CsErS2 (R-3m, no. 166), +2.4% biaxial strain parallel to (0001), zero out-of-plane strain by r²SCAN -> largest atomic spin magnetic moment 2.786 μB
GdNbO4 (gadolinium niobate) (P2/c, no. 13) by GGA-PBEsol -> largest atomic spin magnetic moment 6.872 μB
MgNiO2 (Pmmm), -1.5% uniaxial strain along [001] by TASK -> largest atomic spin magnetic moment 1.546 μB
AgNi2AlO4 (I-42m, no. 121), +2.4% biaxial strain parallel to (110), zero out-of-plane strain by r²SCAN -> largest atomic spin magnetic moment 1.650 μB, E_strain -39.66 meV per atom, mean in-plane stress (negative in compression) 2.729 GPa
InMnGaF6 (P312, no. 149), biaxial ε∥ = -3%, (0001) plane by PBEsol+U -> largest atomic spin magnetic moment 4.677 μB
NaLi2MoF6 (R-3, no. 148), [0001] axis strained uniaxially by -3% by HSE -> largest atomic spin magnetic moment 2.000 μB, E_strain 2.489 meV per atom, uniaxial stress σ (positive in tension) -2.083 GPa
Mn2F3I (Cm) by PBEsol+SOC (remark: not the ground state) -> largest atomic spin magnetic moment 4.454 μB, largest orbital moment magnitude on any atom 0.004 μB
Cs2NiF5 (P4/mmm, no. 123), [001] axis strained uniaxially by -3.6% by PBEsol+SOC -> largest atomic spin magnetic moment 0.552 μB, largest orbital moment magnitude on any atom 0.010 μB
Na2AuCoO4 (Pm, no. 6) by mBEEF -> largest atomic spin magnetic moment 1.619 μB
CoTiNi2N (P4/mmm), on the lattice of CoPtNi2N by HSE (remark: doubtful) -> largest atomic spin magnetic moment 1.718 μB
CrCdInF6 (P312), on the lattice of MoCdInF6 by GGA-PBEsol (remark: doubtful: two programs disagree under PBEsol) -> largest atomic spin magnetic moment 2.522 μB
LaMnSbO6 (P312, no. 149), biaxial ε∥ = -3%, (10-10) plane by mBJ -> largest atomic spin magnetic moment 2.559 μB
Sm2O2S (samarium oxysulfide) (P-3m1, no. 164) by HSE06+SOC -> largest atomic spin magnetic moment 4.846 μB, largest orbital moment magnitude on any atom 2.203 μB
Ru5Co (P4/mmm, no. 123) by GGA-PBEsol (remark: doubtful) -> largest atomic spin magnetic moment 0.518 μB, spin polarisation of the electronic states near the Fermi level -0.49 %
CuSiO3 (copper metasilicate) (Pmma, no. 51), biaxial ε∥ = +0.5%, (001) plane by PBEsol+SOC (remark: not the ground state) -> largest atomic spin magnetic moment 0.635 μB, largest orbital moment magnitude on any atom 0.066 μB
EuMnSbF (Pmmn, no. 59), under 1.5 GPa pressure by r²SCAN -> largest atomic spin magnetic moment 6.787 μB
Cu2MoBr6 (R-3, no. 148) by HSEsol -> largest atomic spin magnetic moment 1.766 μB
alpha-NaFeO2 (R-3m) by LAK (remark: not the ground state) -> largest atomic spin magnetic moment 4.151 μB; vs measured: NaFeO2 (β, Pna21): ordered moment 4.2 μB (for Fe, 290 K)
RbFeF6 (R-3m, no. 166) by r²SCAN+SOC -> largest atomic spin magnetic moment 2.478 μB, largest orbital moment magnitude on any atom 0.002 μB
LiFeHf2O6 (R3), on the lattice of LiFeTi2O6 by HSE -> largest atomic spin magnetic moment 4.124 μB
Zr4VCr3Ge4 (C2/m, no. 12) by GGA-PBEsol (remark: doubtful: two programs disagree under PBEsol) -> largest atomic spin magnetic moment 1.062 μB
CuV2O6 (copper metavanadate) (P-1, no. 2), [001] axis strained uniaxially by +0.5% by r²SCAN+rVV10 -> largest atomic spin magnetic moment 0.677 μB; vs measured: unstrained CuV2O6 (triclinic, P-1): ordered moment 0.72 μB (for Cu, 0 K, powder neutron diffraction with NMR extrapolation)
BaSrLaRuO6 (R3, no. 146), [11-20] axis strained uniaxially by -1.5% by SCAN0 (remark: not the ground state) -> largest atomic spin magnetic moment 2.245 μB
Ba2RuInO6 (Fm-3m, no. 225) by PBEsol+SOC (remark: not the ground state) -> largest atomic spin magnetic moment 1.865 μB, largest orbital moment magnitude on any atom 0.040 μB
CaInVF6 (P312, no. 149), [0001] axis strained uniaxially by -1.5% by WC -> largest atomic spin magnetic moment 1.808 μB
WCrO4 (Immm, no. 71) by HSE -> largest atomic spin magnetic moment 2.570 μB
CuAgCoBr4 (I-4, no. 82), [110] axis strained uniaxially by +3% by DFT-LDA -> largest atomic spin magnetic moment 2.383 μB
CuAg2Ni3O6 (C2/m) by HSE -> largest atomic spin magnetic moment 1.568 μB
MgCrF6 (R-3, no. 148) by r²SCAN+rVV10 -> largest atomic spin magnetic moment 1.728 μB
MgVI4 (R-3m, no. 166) by GGA-PBEsol -> largest atomic spin magnetic moment 3.268 μB
NiSiO3 (R-3), -1.5% uniaxial strain along [0001] by SCAN -> largest atomic spin magnetic moment 1.684 μB
CoGa2Se4 (I-42m, no. 121), biaxial ε∥ = +0.75%, (001) plane by HISS -> largest atomic spin magnetic moment 2.643 μB, E_strain 0.749 meV per atom, mean in-plane stress (negative in compression) 0.670 GPa